Q: What does EAM (force field) give for hexagonal Al7Mg (space group P-6m2, No. 187)?
A: The K_0 is 84 GPa.

Task: estimate the DFT-r2SCAN result for tetragonal Br2CsF (space group P4/mmm, No. 123) (+3% biaxial strain in the (001) plane, other dimensions held).
Answer: mean nearest-neighbour distance 2.585 Å, minimum distance from F to its nearest neighbors 2.475 Å and longest F bond length in the first coordination shell 2.475 Å

Task: estimate the DFT-PBEsol result for tetragonal LuO8P2Sc (space group I-4m2, No. 119).
Answer: calculated bandgap energy 4.46 eV

Task: estimate the optB88-vdW result for gamma-titanium aluminide (space group P4/mmm, No. 123) (-1.5% biaxial strain in the (001) plane).
Answer: average DOS within approximately ±0.2 eV of the Fermi level 0.918 states/eV per atom, average electron speed at the Fermi level 3.657 10⁵ m/s, isotropically averaged Drude plasma energy 4.941 eV, bare in-plane plasma frequency ω_p,ab 5.141 eV, unscreened plasma frequency along c 4.513 eV and mean ρ_0 × λ over crystal directions 8.592 10⁻¹⁶ Ω m²

Q: What does DFT-r2SCAN give for B2 CoAl (space group Pm-3m)?
A: The volume is 11.3 Å3/atom.

Task: estimate the DFT-PBEsol result for alpha-Sn (space group Fd-3m) (+1.5% biaxial strain in the (001) plane).
Answer: average DOS within approximately ±0.2 eV of the Fermi level 0.082 states/eV per atom, strain energy 2.745 meV per atom and mean in-plane stress (negative in compression) 0.835 GPa

Experiment gives MgB2 (P6/mmm) a plasma energy of 6.3 eV (roughly, along c, from the spectral weight below 1.7 eV, at room temperature, by ellipsometry and reflectivity, on a single crystal). Experiment gives unstrained MgB2 (P6/mmm) a plasma energy of 6.3 eV (in the basal plane, 295 K, ellipsometry and reflectivity).
Task: estimate the DFT-PBEsol result for hexagonal magnesium diboride (+0.8% uniaxial strain along [0001]).
Answer: average DOS within approximately ±0.2 eV of the Fermi level 0.234 states/eV per atom, average electron speed at the Fermi level 8.415 10⁵ m/s, isotropically averaged Drude plasma energy 7.094 eV, bare in-plane plasma frequency ω_p,ab 7.273 eV, unscreened plasma frequency along c 6.722 eV and mean ρ_0 × λ over crystal directions 8.999 10⁻¹⁶ Ω m²

Q: What does DFT-PBEsol give for WC-type tantalum monocarbide (remark: without LO-TO splitting)?
A: The highest Γ-point phonon frequency is 522 cm⁻¹.

Task: estimate the DFT-r2SCAN result for rhombohedral B6NbTi2 (space group R-3m, No. 166) (remark: doubtful: it includes the strain energy of another functional's geometry).
Answer: formation enthalpy -0.98 eV per atom

Q: What does RPBE give for δ-AuSn (space group P63/mmc) (+3% biaxial strain in the (11-20) plane, other dimensions held)?
A: The average DOS within approximately ±0.2 eV of the Fermi level is 0.334 states/eV per atom and the average electron speed at the Fermi level is 11.32 10⁵ m/s.

Task: estimate the DFT-PBEsol result for orthorhombic B2NP (space group Pmc2_1, No. 26).
Answer: CBM effective mass 0.37 m0

Q: What does HSE03 give for rhombohedral GaN2Sc (space group R-3m, No. 166) (at 16 GPa)?
A: The calculated bandgap energy is 2.37 eV.

Task: estimate the DFT-PBEsol result for YScN2 (space group P3m1).
Answer: softest optical mode frequency at q = 0 (negative if unstable) 225.4 cm⁻¹, ⟨ε_∞⟩ 7.234, average linear CTE at 300 K 5.626 ppm/K, linear thermal expansivity normal to the c-axis at 300 K 7.575 ppm/K, linear thermal expansion coefficient parallel to the c axis at 300 K 1.728 ppm/K and Grüneisen parameter at 300 K 1.106

Task: estimate the DFT-PBE result for tetragonal PbTiO3 (space group P4mm) (-2% biaxial strain in the (001) plane) (remark: doubtful: it relaxed to a cell whose proportions differ from the given one's by over 8%).
Answer: strain energy 5.915 meV per atom and mean in-plane stress (negative in compression) -3.440 GPa

Task: estimate the GW (G0W0@PBEsol) result for Li2ZrN2 (space group P-3m1).
Answer: calculated bandgap energy 2.64 eV

Task: estimate the DFT-PBEsol result for tetragonal NiRu (space group P4/mmm, No. 123).
Answer: elastic-constant Debye temperature T_D 503.4 K

Q: What does vdW-DF-cx give for hexagonal Ag2AuSn (space group P-6m2, No. 187)?
A: The volume is 18.9 Å3/atom.

Q: What does DFT-r2SCAN give for rhombohedral dicalcium nitride (Ca2N) (space group R-3m, No. 166)?
A: The average DOS within approximately ±0.2 eV of the Fermi level is 0.268 states/eV per atom and the average electron speed at the Fermi level is 5.123 10⁵ m/s.

Task: estimate the DFT-PBEsol result for Hf4Ni4Sn3Ge (space group P-43m).
Answer: longitudinal acoustic velocity (polycrystalline average) 4.911 km/s, S-wave velocity of the polycrystalline material 2.828 km/s and elastic-constant Debye temperature T_D 358.2 K

Task: estimate the DFT-PBEsol result for CaAl2Si2-type BaMg2As2 (space group P-3m1).
Answer: softest optical mode frequency at q = 0 (negative if unstable) 91.49 cm⁻¹, lattice thermal conductivity (κ_xx + κ_yy + κ_zz)/3 at 300 K 5.694 W/(m·K), κ_lat ⊥ c at 300 K 6.061 W/(m·K), lattice thermal conductivity parallel to c (300 K) 4.961 W/(m·K) and orientation-averaged phonon thermal conductivity at 300 K for isotopically pure material 5.764 W/(m·K)

In the lab, MgS (Fm-3m) shows a bulk modulus of 78.9 GPa.
Q: What does DFT-PBEsol give for B4 magnesium sulphide?
A: The K_0 is 58 GPa.

Q: What does DFT-PBE give for wurtzite beryllium selenide?
A: The hole effective mass m_h* harmonically averaged over directions is 0.429 m0.

Q: What does DFT-r2SCAN give for ClKO3 phase II (remark: doubtful)?
A: The lattice parameter c is 8.341 Å.

Q: What does DFT-PBEsol give for trigonal AlN3Sc2 (space group P-3m1, No. 164)?
A: The stiffness matrix element C33 is 483.3 GPa, the stiffness matrix element C44 is 146.6 GPa, the Hill-averaged Poisson ratio is 0.216, the longitudinal acoustic velocity (polycrystalline average) is 10.05 km/s, the S-wave velocity of the polycrystalline material is 6.048 km/s and the elastic-constant Debye temperature T_D is 918.0 K.